Computed values

Crystal; Space group; Case; measured; Functional; Result
LiLaAu2Zn2; C2/m, #12; -; -; r2SCAN; Debye temperature from elastic constants 188.1 K
WAs; Cmcm, #63; -; -; r2SCAN; Debye temperature from elastic constants 341.4 K
YGa3Al2N6; C222; -; -; PBEsol; Debye temperature from elastic constants 541.8 K
MgAl2PbO6; R3, #146; -; -; optPBE-vdW; Debye temperature from elastic constants 597.4 K
Mn4Co3Ni; Amm2, #38; -; -; PBEsol; Debye temperature from elastic constants 522.8 K
LiGa3As2Se2; P-4m2; -; -; PBEsol; Debye temperature from elastic constants 271.9 K
YbNi2O4; C2/m, #12; -; -; PET-OMat-S (machine-learned potential); Debye temperature from elastic constants 322.6 K
LaTaN2O; P3221; -; -; MACE-MPA-0 (machine-learned potential); Debye temperature from elastic constants 464.5 K
Au3Ag; I4/mmm, #139; -; -; vdW-DF; Debye temperature from elastic constants 154.7 K
InGa4As5; Cm, #8; -; -; GFN1-xTB (tight binding); Debye temperature from elastic constants 258.4 K
SrCaGeO4; Cmcm, #63; -; -; r2SCAN; Debye temperature from elastic constants 587.4 K
L12 CoPt3; -; -; -; optB88-vdW; Debye temperature from elastic constants 288.6 K
GeSi4C5; P3m1, #156; -; -; PBEsol; "Debye temperature from elastic constants 1016 K; hole eff. mass (directional harmonic avg.) 0.563 m0"
Cd3CaO4; Cmmm; -; -; r2SCAN; Debye temperature from elastic constants 407.2 K
Ti2CoSb; P21/m; -; -; PBEsol; Debye temperature from elastic constants 368.7 K
Ca2SnTe3; P-3m1, #164; -; -; HSE06; Debye temperature from elastic constants 233.1 K
Ca2CN2H2; P-3m1; on the lattice of Sr2CN2H2; -; r2SCAN; Debye temperature from elastic constants 429.7 K
FePS; P21/c; -; -; PBEsol; Debye temperature from elastic constants 761.4 K
Mn2IrO4; P2/m; -; -; r2SCAN; Debye temperature from elastic constants 394.7 K
MoRuGe; P-6m2, #187; -; -; PBEsol; Debye temperature from elastic constants 428.5 K
Ta3SiC; Cmcm; -; -; r2SCAN; Debye temperature from elastic constants 432.1 K
MgInAsSe; R3m, #160; -; -; r2SCAN; Debye temperature from elastic constants 249.1 K
Re5Fe3; Cmmm, #65; -; -; r2SCAN; Debye temperature from elastic constants 436.6 K
IrGe; F-43m; -; IrGe (orthorhombic MnP-type, Pnma): Debye temperature = 158 K (ceramic, calorimetric, low-temperature specific heat fit below 6 K); MACE-MPA-0 (machine-learned potential); Debye temperature from elastic constants 146.0 K
Pt3Au2Ga2; R-3m; -; -; HISS; Debye temperature from elastic constants 183.7 K
Li7Nb12N24; P-1, #2; using the Li7Nb12O24 cell parameters; -; r2SCAN; Debye temperature from elastic constants 428.3 K
AlBSb2; R3m, #160; -; -; r2SCAN; Debye temperature from elastic constants 344.9 K
TiO2; Fd-3m; -; TiO2 (rutile, P42/mnm): Debye temperature = 780 K (low-temperature limit); PBEsol; Debye temperature from elastic constants 357.5 K
MgSc2Se4; I-4, #82; -; -; optPBE-vdW; Debye temperature from elastic constants 176.9 K
D022 TiAl3; I4/mmm; -; Debye temperature = 681 K (single crystal, 295 K, from elastic constants, ultrasonic velocities); r2SCAN; Debye temperature from elastic constants 696.5 K
Ni3Al; Cmmm; -; Ni3Al (Cu3Au type, Pm-3m): Debye temperature = 467 K (calorimetric, from fit at 10 to 15 K); EAM (force field); Debye temperature from elastic constants 497.4 K
SrRuAl2; Cmcm, #63; -; -; PBEsol; Debye temperature from elastic constants 293.6 K